- intermetallic Nb5Ni2 (space group I4/mmm, no. 139), constrained to the Nb5Pd2 lattice: DFT-r2SCAN density of states within about 0.2 eV of the Fermi level 1.060 states/eV per atom, shear modulus (Hill average) 34.57 GPa, Young's modulus (Hill average) 95.70 GPa, elastic constant C11 189.8 GPa, elastic constant C12 123.0 GPa, elastic constant C13 101.1 GPa
- intermetallic FeBi2 (space group I4/mcm, no. 140), FM configuration: DFT (LDA) density of states within about 0.4 eV of the Fermi level 0.940 states/eV per atom, spin polarisation near the Fermi level -63.97 %, largest spin moment on one atom 2.432 μB
- FeCo4Ni3 (space group Pmm2): DFT-PBEsol bulk modulus 233 GPa
- Mg2Zr2PdPtIn2 (space group P-4m2, no. 115): r2SCAN+rVV10 density of states within about 0.2 eV of the Fermi level 0.344 states/eV per atom
- lead metastannate (space group R-3, no. 148), pressurized to 6 GPa: DFT-r2SCAN density 8.264 g/cm³, mean distance to the nearest neighbour 2.094 Å, shortest distance from Pb to another atom 2.283 Å; vs expt.: PbSnO3 (phase not stated) at ambient pressure: density 8.1 g/cm³
- SrB2S4 (space group Cccm): PET-MAD-S 1.6 (machine-learned potential) (remark: without LO-TO splitting) highest zone-center phonon frequency 815 cm-1
- sodium potassium phosphide NaK5P2 (space group P3m1, no. 156): DFT-PBEsol (remark: without LO-TO splitting) highest zone-center phonon frequency 193 cm-1
- cubic perovskite potassium manganese chloride: PBEsol+U net magnetic moment 0.00 μB/atom
- chromium germanide Cr3Ge (space group Pm-3n, no. 223), (111) biaxial strain, ε = -4.5%: MS-B86bl (remark: doubtful: the average over energy may be far from the value at the Fermi level itself, and can even change the other way) density of states within about 0.2 eV of the Fermi level 0.692 states/eV per atom
- Cu2C3S3 (space group P-1), at 3 GPa: DFT-PBEsol density of states within about 0.4 eV of the Fermi level 0.205 states/eV per atom
- Sr2SiO4 (space group I4/mmm): DFT-HSE06 density 5.289 g/cm³, mean distance to the nearest neighbour 2.027 Å, lattice constant a 3.703 Å, lattice constant c 12.24 Å, mean distance from the Si site to its 6 nearest neighbours 1.831 Å; vs expt.: Sr2SiO4 (orthorhombic, Pnma): density 4.5 g/cm³ (298 K)
- sodium uranium oxide NaUO4 (space group R-3m, no. 166), (0001) biaxial strain, ε = +3.6%: DFT-r2SCAN lattice constant a 4.122 Å, lattice constant c 16.87 Å, density 6.522 g/cm³, mean distance to the nearest neighbour 2.140 Å, shortest distance from O to its first shell of neighbours 1.834 Å, longest distance from O to its first shell of neighbours 2.387 Å; vs expt.: unstrained NaUO4 (R-3m): a = 3.954, c = 17.66 Å (diffraction)